DFT (PBEsol) run on (110) CaF2-type Al2Pt surface, film 10.4 angstroms in thickness finished: specific surface energy = 1.5 J m⁻²
BLYP run on C54 TiGe2 in Fddd, (100) surface, 6.2 Å film finished: theoretical energy gap = 0.0 eV [experimental value: bulk TiGe2 (Fddd): band gap 0 eV (metallic, no gap)]
AM05 run on Cu12Sn2SiGe in Fmm2 finished: density of electronic states g(E) within roughly 0.4 eV on either side of the Fermi level = 0.244 states/eV per atom, ΔE_mix vs. Pmm2 Cu6SnGe and Pmm2 Cu6SnSi = 0.631 meV/atom
DFT (LDA) run on TiIrO4 in Cmmm finished: density of electronic states g(E) within roughly 0.2 eV on either side of the Fermi level = 0.373 states/eV per atom
DFT (PBE) run on monoclinic ordered MoS1.25Se0.75 in No. 6 finished: theoretical energy gap = 0.6 eV
DFT (r2SCAN) run on (11-20) rhombohedral Al3Cu4 surface in No. 166, film 5.4 angstroms in thickness (remark: doubtful: it includes the strain energy of another functional's geometry) finished: specific surface energy = 1.3 J m⁻²
DFT (PBEsol) run on FePtPd2Ni2 in C2, (100) surface, 4.3 Å film finished: specific surface energy = 1.8 J m⁻²
rev-vdW-DF2 run on orthorhombic ordered GeS0.5Se0.5 in No. 26, 2D sheet, layer count 3 (remark: doubtful) finished: ionization potential = 4.9 eV [experimental value: GeS0.5Se0.5 (alloy, Pnma): ionisation energy 5.6 eV (XPS)]
DFT (PBE) run on (100) tetragonal ordered InP0.6As0.4 surface in No. 119, film 8.4 angstroms in thickness finished: ionization potential = 5.0 eV
rev-vdW-DF2 run on monoclinic AlB3N4 in No. 6, neutral nitrogen vacancy (site 1 of 4), 32-atom simulation cell, with respect to the elemental phases finished: energy of formation = 6.6 eV
MS2 run on orthorhombic Ga in No. 64, neutral gallium self-interstitial, 32-atom simulation cell finished: density of electronic states g(E) within roughly 0.4 eV on either side of the Fermi level = 0.295 states/eV per atom
DFT (PBEsol) run on hexagonal PbAl5Ba5 in No. 187, gallium dopant on an aluminum site (3-fold site), 1 in every 15 substituted finished: density of electronic states g(E) within roughly 0.4 eV on either side of the Fermi level = 0.504 states/eV per atom
WC run on (010) orthorhombic Ta2O5 surface in No. 65, film 13.0 angstroms in thickness (remark: doubtful: it includes the strain energy of another functional's geometry) finished: specific surface energy = 0.7 J m⁻²
MACE-MPA-0 (machine-learned potential) run on (100) orthorhombic AlCuRu2 surface in No. 31, film 6.5 angstroms in thickness finished: specific surface energy = 1.7 J m⁻²
PET-OMat-S (machine-learned potential) run on NiAl5 in P2/m, (001) surface, 19.4 Å film (remark: doubtful: the cells may differ in a second way, such as a distortion that only some of them made, so their differences needn't come from the stated change) finished: specific surface energy = 0.7 J m⁻²
PET-OMat-S (machine-learned potential) run on rhombohedral CrAgSeTe in No. 160 (remark: without LO-TO splitting) finished: top zone-centre optical mode = 235 1/cm
MACE-MPA-0 (machine-learned potential) run on MgO in P42/mnm, (100) surface, 8.3 Å film finished: specific surface energy = 1.0 J m⁻² [experimental value: MgO (Fm-3m): surface energy 1.2 J/m² ((100) face, fracture energy, fracture experiments)]
DFT (r2SCAN) run on Ti2SnZrSe8, 2D sheet (remark: doubtful: it includes the strain energy of another functional's geometry) finished: ΔH_f = -1.1 eV/atom
DFT (PBE) run on L12 ScPt3 in Pm-3m finished: lattice parameter a = 4.001 Å [experimental value: a = 3.954 Å (Cu3Au type)]
DFT (PBE) run on hexagonal AlRu3YSi in No. 187, neutral ruthenium-on-aluminum antisite defect, 36-atom simulation cell, with respect to the elemental phases (remark: doubtful: it includes the strain energy of another functional's geometry) finished: energy of formation = 2.1 eV
PET-OMat-S (machine-learned potential) run on rhombohedral V6WN7 in No. 148, neutral nitrogen self-interstitial, 28-atom simulation cell, with respect to the elemental phases finished: energy of formation = 4.1 eV
DFT (LDA) run on orthorhombic Cu7Pd in No. 47, neutral copper vacancy (site 1 of 4), 32-atom simulation cell finished: mean radial displacement of the defect's first coordination shell (positive outward) = -0.031 Å, max. displacement of host atoms = 0.051 Å
DFT (LDA) run on rhombohedral WRe3S4Se4 in No. 160 (remark: doubtful: it includes the strain energy of another functional's geometry) finished: ΔE_mix vs. R3m WSSe and R3m ReSSe = -24.11 meV/atom
rev-vdW-DF2 run on Pt2SSe2Te in P3m1, As substituting for S, 1 in 4 finished: density of electronic states g(E) within roughly 0.4 eV on either side of the Fermi level = 0.284 states/eV per atom
DFT (PBE) run on chalcostibite CuSbS2 in Pnma, (010) surface, 3.8 Å film finished: specific surface energy = 0.1 J m⁻²
DFT (PBEsol) run on (110) chalcopyrite ZnGeAs2 surface, film 8.1 angstroms in thickness finished: theoretical energy gap = 0.4 eV [experimental value: bulk ZnGeAs2 (I-42d): band gap 1.16 eV (thermal gap, extrapolated to 0 K, conductivity)]
rVV10 run on monoclinic Ge4Si3 in No. 8, gallium dopant on a germanium site (site 4 of 8), 1 in every 24 substituted finished: theoretical largest eigenvalue gap in the neighborhood of the Fermi level = 0.235 eV, theoretical highest occupied to lowest unoccupied eigenvalue gap = 0.000 eV
PBEsol+D3(BJ) run on β-GaSe, 2D sheet, 1 ML finished: cleaving energy = 0.5 J m⁻²
vdW-DF-C09 run on (110) cubic SnAuLu surface in No. 216, film 7.1 angstroms in thickness finished: density of electronic states g(E) within roughly 0.2 eV on either side of the Fermi level = 0.974 states/eV per atom
DFT (PBEsol) run on (001) orthorhombic TiB surface in No. 62, film 11.3 angstroms in thickness finished: mean nearest-neighbour distance = 2.027 Å, slab thickness d between the centres of the outermost atoms = 10.23 Å, smallest interatomic separation = 1.738 Å
PET-OMat-S (machine-learned potential) run on Zn5S3SeTe in Imm2, (100) surface, 3.9 Å film finished: specific surface energy = 0.2 J m⁻²
PW91 run on RbAuS in Cmcm, (100) surface, 6.6 Å film finished: theoretical energy gap = 2.0 eV